First-principles data

We ran MACE-MPA-0 (machine-learned potential) on PdAg₈ (I4/mmm) and found that its lowest optical phonon at the zone centre (negative if imaginary) is 84.35 cm⁻¹.
We ran GAM on Na₂Tl₃Br₅ (C2/m) and found that its formation energy is -1.24 eV per atom.
We ran WC on TiWC (Pmn2₁) (remark: doubtful: it includes the strain energy of another functional's geometry) and found that its formation energy is -0.56 eV per atom.
When Ba₂MgIn₃ (Cm) (under 2 GPa pressure) is calculated with HSE12s+SOC, the volume is 31.4 Å³ per atom.
When RbKP₂F₈ (C2) (with the lattice vectors of RbKAs₂F₈) is calculated with AM05, the calculated band gap is 4.73 eV.
When CaMgAgY (F4̄3m) (uniaxial [110] strain of +3.6%, laterally clamped) is calculated with r²SCAN, the lowest optical phonon at the zone centre (negative if imaginary) is 51.05 cm⁻¹.
When InAl4As2Sb3 (Cm) (+2% uniaxial strain along [010], other dimensions held) is calculated with r²SCAN (remark: without LO-TO splitting), the highest zone-center phonon frequency is 335 cm⁻¹.
When RuRh₂Pt (I4̄m2) is calculated with HSE06, the volume is 13.8 Å³ per atom.
We ran HSE06 on MgSnN₂ (magnesium tin nitride) (I4̄2d) ([100] axis strained uniaxially by +2%) and found that its calculated band gap is 2.14 eV. Measurements on unstrained MgSnN2 (alloy, Fm-3m) find a band gap of 2.3 eV.
We ran SCAN on RbAlPH (P6₃mc) and found that its mean electron effective mass is 0.43 electron masses.
We ran OFR2 on WC-type NbN (P-6m2) (+4.5% shear strain between [11-20] and [1-100]) (remark: doubtful) and found that its Drude plasma energy (mean over directions) is 1.739 eV. As measured, NbN (Fm-3m) has a plasma energy of 8.89 eV (film, Drude-Lorentz fit to a published dielectric function).
When Ga2Al3O8 (C2/m) (+1% biaxial strain in the (010) plane) is calculated with PBEsol, the volume is 9.9 Å³ per atom.
When PtS₂O₈ (C2/m) is calculated with SCAN+rVV10 (remark: doubtful: it relaxed to a cell whose proportions differ from the given one's by over 8%), the mean electron effective mass is 2.05 electron masses.
When YIrAl₂ (Cmcm) is calculated with HSE12s, the density of states within about 0.2 eV of the Fermi level is 0.499 states/eV per atom.
We ran PET-OMat-S (machine-learned potential) on PdPt₅Ag₂ (Immm) (uniaxial [001] strain of +1.6%, laterally clamped) and found that its energy relative to the unstrained cell is 2.787 meV/atom and its uniaxial stress, positive in tension is 3.412 GPa.
We ran PBEsol on ScIn₂AlN₄ (Amm2) (under 8 GPa pressure) and found that its lowest optical phonon at the zone centre (negative if imaginary) is 76.80 cm⁻¹, its mean lattice thermal conductivity at 300 K is 50.61 W/(m K) and its mean lattice thermal conductivity at 300 K with a single isotope of each element is 50.92 W/(m K).
When RbNaMgSe₂ (I4̄m2) (with the lattice vectors of RbNaCdSe₂) is calculated with LDA, the calculated smallest direct gap is 1.923 eV.
We ran LDA on La2PtSi3 (Imm2) and found that its density of states within about 0.2 eV of the Fermi level is 0.460 states/eV per atom.
When Mg₂ScSn (P4/mmm) is calculated with PET-OMAD-S (machine-learned potential), the elastic constant C44 is 46.19 GPa, the Poisson's ratio (Hill average) is 0.199, the longitudinal speed of sound in a polycrystal is 5.081 km/s, the transverse speed of sound in a polycrystal is 3.114 km/s and the elastic Debye temperature is 370.3 K.
We ran MACE-MPA-0 (machine-learned potential) on SrLuAgSe₃ (Cmcm) and found that its formation energy is -1.49 eV per atom.
When Te₂Se (R3m) is calculated with HSE06+D3(BJ), the calculated band gap is 0.76 eV.
When MoCu2Au2 (P-3m1) (on the lattice of MoPd2Au2) is calculated with HSE06, the calculated band gap is 0.00 eV.
We ran r²SCAN on chalcopyrite beryllium silicon nitride (biaxially strained by -1% in the (110) plane) and found that its strain normal to the (110) plane is 0.383 %.
We ran HSE06 on Cu3Te2 (P4mm) (on the lattice of Ag3Te2) (remark: doubtful: a control may not isolate what it is meant to, or may not be quite as described) and found that its density of states within about 0.2 eV of the Fermi level is 0.407 states/eV per atom.